Calculated properties

Task: estimate the MACE-MPA-0 (machine-learned potential) result for Sr₂PbTiO₆ (space group No. 123) (remark: without LO-TO splitting).
Answer: highest optical phonon frequency at Γ 721 cm-1

Q: What does revPBE+D3(BJ) give for As2Se3 (space group C2/m) (remark: without LO-TO splitting)?
A: The highest optical phonon frequency at Γ is 247 cm-1.

Q: What does rev-vdW-DF2 give for MoSeTe (space group No. 187) ((0001) in-plane biaxial strain of +1.2%) (remark: without LO-TO splitting)?
A: The highest optical phonon frequency at Γ is 325 cm-1.

Q: What does GGA-PBEsol give for half-Heusler LiCdP (space group No. 216) (remark: without LO-TO splitting)?
A: The highest optical phonon frequency at Γ is 293 cm-1.

Task: estimate the MACE-MPA-0 (machine-learned potential) result for MnZnC2O6 (space group R-3) (remark: without LO-TO splitting).
Answer: highest optical phonon frequency at Γ 1354 cm-1

Task: estimate the GGA-PBEsol result for Ba₄Zr₃SnO₁₂ (space group No. 123) ((001) in-plane biaxial strain of +2%) (remark: without LO-TO splitting).
Answer: highest optical phonon frequency at Γ 746 cm-1

In experiments on CsCl (Pm-3m), the highest zone-centre phonon is 101 cm⁻¹ (film, far-infrared transmission).
Task: estimate the DFT-LDA result for CsCl (space group No. 221) ((110) in-plane biaxial strain of -3%) (remark: without LO-TO splitting).
Answer: highest optical phonon frequency at Γ 144 cm-1

Task: estimate the PET-OMat-S (machine-learned potential) result for ordered In₀.₇₅Ga₀.₂₅ (space group No. 65) (external pressure of 1 GPa) (remark: without LO-TO splitting).
Answer: highest optical phonon frequency at Γ 125 cm-1

Task: estimate the PET-OMAD-S (machine-learned potential) result for ordered Al₀.₇₅In₀.₂₅P (space group No. 215) (remark: without LO-TO splitting).
Answer: highest optical phonon frequency at Γ 420 cm-1

Q: What does SevenNet-0 (machine-learned potential) give for Y2CdSe4 (space group P3m1) (at 1 GPa) (remark: without LO-TO splitting)?
A: The highest optical phonon frequency at Γ is 277 cm-1.

Q: What does PET-OMat-S (machine-learned potential) give for RuIr₂Si₆ (space group No. 139) (remark: without LO-TO splitting)?
A: The highest optical phonon frequency at Γ is 353 cm-1.

Q: What does PET-OMat-S+D3(BJ) (machine-learned potential) give for ordered AlSe₀.₇₅S₀.₂₅ (space group No. 160) (remark: without LO-TO splitting)?
A: The highest optical phonon frequency at Γ is 462 cm-1.

Task: estimate the GFN1-xTB (tight binding) result for MoTi₇N₈ (space group No. 10) (remark: without LO-TO splitting).
Answer: highest optical phonon frequency at Γ 439 cm-1

Task: estimate the MACE-MPA-0 (machine-learned potential) result for Sn3Zr3P5N3 (space group P-6) (remark: without LO-TO splitting).
Answer: highest optical phonon frequency at Γ 499 cm-1

Q: What does GGA-PBEsol give for Ba₂LaNbO₆ (space group No. 12) (remark: without LO-TO splitting)?
A: The highest optical phonon frequency at Γ is 753 cm-1.

As measured, unstrained CdSe (zincblende, F-43m) has a zone-centre TO phonon of 169 cm⁻¹ (300 K).
Q: What does PBE+D4 give for zinc-blende CdSe ((111) in-plane biaxial strain of -1.5%) (remark: without LO-TO splitting)?
A: The highest optical phonon frequency at Γ is 175 cm-1.

Experimentally, Sn (alpha (diamond cubic), Fd-3m) has a highest zone-centre phonon of 196.7 cm⁻¹ (film, 300 K, Raman mapping).
Task: estimate the GGA-PBE result for α-Sn (space group Fd-3m) (remark: without LO-TO splitting).
Answer: highest optical phonon frequency at Γ 174 cm-1

Q: What does SevenNet-0 (machine-learned potential) give for La₄O₄SSe (space group No. 10) (remark: without LO-TO splitting)?
A: The highest optical phonon frequency at Γ is 422 cm-1.

Q: What does GFN1-xTB (tight binding) give for Ti₃CN₂ (space group No. 164) (remark: without LO-TO splitting)?
A: The highest optical phonon frequency at Γ is 497 cm-1.

Experiment gives Si0.5Ge0.5 (diamond-type random alloy, Fd-3m) a highest zone-centre phonon of 490 cm⁻¹ (film, 300 K, Raman scattering).
Q: What does DFT-LDA give for zinc-blende Si₀.₅Ge₀.₅ ((001) in-plane biaxial strain of +1%) (remark: without LO-TO splitting)?
A: The highest optical phonon frequency at Γ is 407 cm-1.

Q: What does PET-OMat-S (machine-learned potential) give for PtNiSi (space group F-43m) (at 10 GPa) (remark: without LO-TO splitting)?
A: The highest optical phonon frequency at Γ is 295 cm-1.

In experiments on unstrained KZnF3 (cubic perovskite, Pm-3m), the highest zone-centre phonon is 440 cm⁻¹ (highest of three infrared-active f1u modes, infrared absorption).
Task: estimate the GGA-PBE result for cubic perovskite KZnF3 (space group Pm-3m) (-2.4% uniaxial strain along [001], other dimensions held) (remark: without LO-TO splitting).
Answer: highest optical phonon frequency at Γ 440 cm-1

Q: What does GGA-PBEsol give for AcN (space group No. 186) ((0001) in-plane biaxial strain of +0.75%) (remark: without LO-TO splitting)?
A: The highest optical phonon frequency at Γ is 371 cm-1.

Q: What does PET-MAD-S 1.6 (machine-learned potential) give for AuInSn₃ (space group No. 9) (remark: without LO-TO splitting)?
A: The highest optical phonon frequency at Γ is 136 cm-1.